Calculated properties

| Crystal | Symmetry | Functional | Mean atomic volume [Å^3/atom] | measured |
|---|---|---|---|---|
| SbP3N6 | P-43m | r2SCAN+rVV10 | 14.2 | - |
| W3TeS5 | P-62m, no. 189 | r2SCAN+rVV10 | 19.6 | - |
| TiRh3Al2 | Cmmm, no. 65 | r2SCAN-L | 13.9 | - |
| LaCo9Si4 | I4/mcm | DFT-r2SCAN | 12.4 | - |
| MnGe16MoSi6O48 | P1, no. 1 | DFT-r2SCAN | 13.4 | - |
| CuScTi10O22 | C2/m, no. 12 | r2SCAN+U | 11.5 | - |
| Sr2Ru3O12 | C2/c, no. 15 | DFT-r2SCAN | 15.6 | - |
| Ge7As6 | C2/m, no. 12 | DFT-r2SCAN | 32.2 | - |
| Rh2Pd6ZnIn7 | Fd-3m, no. 227 | r2SCAN+rVV10 | 16.6 | - |
| triclinic CaGe2O5 | - | DFT-r2SCAN | 11.4 | volume = 11.35 Å³/atom (diffraction) |
| NaBiNiTeO6 | Pc, no. 7 | DFT-HSE06 | 11.9 | - |
| PrNiIn2 | Cmcm, no. 63 | DFT-r2SCAN | 22.1 | - |
| TlNi2GeO3(AsO4) | P-3, no. 147 | r2SCAN+U+rVV10 | 12.8 | - |
| Sr4(CN2)N2 | Pnma, no. 62 | r2SCAN+rVV10 | 18.4 | volume = 18.72 Å³/atom (150 K, diffraction) |
| CsYSe2 | P63/mmc | DFT-r2SCAN | 32.5 | - |
| TiNb6Se13 | P21/m | r2SCAN+rVV10 | 21.6 | - |